Computed values

Task: estimate the HSE06 hybrid DFT result for Ir4P4STe3 in R3, No. 146 (remark: without LO-TO splitting).
Answer: highest phonon wavenumber at q = 0 (without LO–TO splitting) 417 1/cm

Q: What does DFT (PBEsol) give for AlGa2N5Sc2 in R3m, No. 160?
A: The elastic Debye temperature θD is 744.9 K.

Q: What does HSE06 hybrid DFT give for AlIr3Ti2 in P4/mmm, No. 123?
A: The E_f is -1.10 eV/atom.

Task: estimate the WC result for C16 NiZr2.
Answer: electronic density of states near the Fermi level (within about 0.4 eV) 1.168 states/eV per atom

Q: What does DFT (PBEsol) give for In6Zr in Fm-3m, No. 225?
A: The V/N is 24.6 Å³ per atom.

Task: estimate the DFT (PBEsol) result for ordered In0.4Ga0.6N in I-4m2, No. 119 (remark: without LO-TO splitting).
Answer: highest phonon wavenumber at q = 0 (without LO–TO splitting) 650 1/cm

Q: What does HSE06 hybrid DFT give for Ce2N2Se in P-3m1, No. 164 (-2% biaxial strain in the (0001) plane)?
A: The frequency of the lowest Γ-point optical mode (negative values denote imaginary frequencies) is 120.0 1/cm.

Q: What does DFT (PBEsol) give for B2 RhAl in Pm-3m (-2% biaxial strain in the (110) plane)?
A: The electronic density of states near the Fermi level (within about 0.2 eV) is 0.296 states/eV per atom, the mean carrier speed at the Fermi energy is 5.332 10⁵ m/s, the ΔE vs. the undeformed cell is 14.08 meV/atom and the average of the two in-plane principal stresses (tension taken as positive) is -9.016 GPa.

Q: What does PET-OMAD-S (machine-learned potential) give for Ba2CuIO2 in R-3m, No. 166 (remark: without LO-TO splitting)?
A: The highest phonon wavenumber at q = 0 (without LO–TO splitting) is 638 1/cm.

Q: What does HSE06 hybrid DFT give for Ni5Zr in Cmmm, No. 65?
A: The frequency of the lowest Γ-point optical mode (negative values denote imaginary frequencies) is 133.3 1/cm.

Task: estimate the r2SCAN+rVV10 result for HfMoS2Te2 in P3m1, No. 156.
Answer: electronic density of states near the Fermi level (within about 0.2 eV) 0.294 states/eV per atom

Task: estimate the HSE06 hybrid DFT result for Sr3Ca3GeO8 in C2/m (-1.5% biaxial strain in the (001) plane).
Answer: theoretical smallest direct gap 3.739 eV

Task: estimate the SevenNet-l3i5 (machine-learned potential) result for CdFe2PSi in I4mm, No. 107.
Answer: E_f -0.24 eV/atom

Experiment gives NOTa (P21/c) a band gap of 2.4 eV.
Task: estimate the LC-ωPBE result for NOTa in I41md, No. 109.
Answer: theoretical VBM–CBM gap 7.71 eV

Q: What does PET-MAD-S 1.6 (machine-learned potential) give for KBiF6 in P312?
A: The frequency of the lowest Γ-point optical mode (negative values denote imaginary frequencies) is 28.67 1/cm.

Q: What does PET-OMat-S (machine-learned potential) give for In2Al2N3Sb in Pm (-1.5% biaxial strain in the (100) plane)?
A: The V/N is 16.7 Å³ per atom.

Q: What does DFT (PBEsol) give for BrClH4O2V in Cm, No. 8 (remark: not the ground state)?
A: The crystallographic density Dx is 2.841 g cm⁻³, the mean nearest-neighbour (NN) spacing is 1.389 angstrom, the unit-cell parameter a is 7.441 angstrom, the lattice constant b is 8.787 angstrom, the unit-cell edge length c is 3.689 angstrom and the conventional unit-cell parameter β is 101.3 deg.

Q: What does PET-OMAD-S (machine-learned potential) give for AlInN4Sc2 in Pm, No. 6?
A: The bulk modulus B is 144 GPa.

Task: estimate the DFT-LDA result for BeHgS2 in Pmn21, No. 31.
Answer: V/N 18.4 Å³ per atom

Task: estimate the HSE06 hybrid DFT result for BaK2O7Ta2 in I4/mmm, No. 139 (at 4 GPa).
Answer: theoretical smallest direct gap 3.966 eV

Task: estimate the r2SCAN meta-GGA result for CdTe5 in P2/m, No. 10.
Answer: E_f -0.08 eV/atom

Task: estimate the r2SCAN meta-GGA result for OZn in R3m, No. 160 (+1.5% uniaxial strain along [0001]).
Answer: ΔE vs. the undeformed cell 1.246 meV/atom and longitudinal stress in uniaxial tension (+) or compression (−) 2.432 GPa

Task: estimate the PET-OMAD-S (machine-learned potential) result for AuInMg2 in P4/mmm, No. 123.
Answer: bulk modulus B 64 GPa

Experiment gives BP (F-43m) a volume of 11.68 Å³/atom (diffraction).
Task: estimate the DFT (PBEsol) result for wurtzite BP in P63mc, No. 186.
Answer: V/N 11.5 Å³ per atom

Task: estimate the DD-r2SCANH result for Au2HPS4 in P1, No. 1.
Answer: theoretical VBM–CBM gap 3.73 eV

Task: estimate the DFT (PBEsol) result for BaPtSiZn2 in I4mm, No. 107.
Answer: basal-plane resistivity scaling figure of merit (ρ0λ) 16.27 10⁻¹⁶ Ω m², ρλ product along [001] 17.68 10⁻¹⁶ Ω m², isotropic Poisson ratio (VRH) 0.332, longitudinal wave velocity of the polycrystalline aggregate 3.833 km s⁻¹, polycrystalline shear wave velocity 1.923 km s⁻¹ and elastic Debye temperature θD 236.6 K

Q: What does DFT (PBEsol) give for LiTiZnGa in Pmmm?
A: The electronic density of states near the Fermi level (within about 0.2 eV) is 0.507 states/eV per atom, the mean carrier speed at the Fermi energy is 4.074 10⁵ m/s, the GH is 48.22 GPa, the Hill Young's modulus EH is 121.9 GPa, the orientationally averaged unscreened plasma frequency is 4.342 eV and the orientationally averaged ρλ figure of merit is 12.79 10⁻¹⁶ Ω m².

Q: What does MS2 give for RbNaS in P-6m2?
A: The theoretical VBM–CBM gap is 2.36 eV.

Q: What does GFN1-xTB (tight binding) give for CuAu-ordered Ga0.5Al0.5As (at 2 GPa)?
A: The V/N is 22.1 Å³ per atom.

Task: estimate the r2SCAN meta-GGA result for BiO3Y in R-3, No. 148.
Answer: crystallographic density Dx 7.428 g cm⁻³, mean nearest-neighbour (NN) spacing 2.237 angstrom, unit-cell parameter a 6.026 angstrom, unit-cell edge length c 14.75 angstrom and ⟨d⟩ from the Y site to its 6 NNs 2.294 angstrom

Task: estimate the r2SCAN50 result for LiZrNO in P-6m2.
Answer: theoretical smallest direct gap 5.571 eV

Q: What does HSE12s+SOC give for LaCu2AsP in I4mm (on the lattice of LaRu2AsP)?
A: The theoretical VBM–CBM gap is 0.00 eV.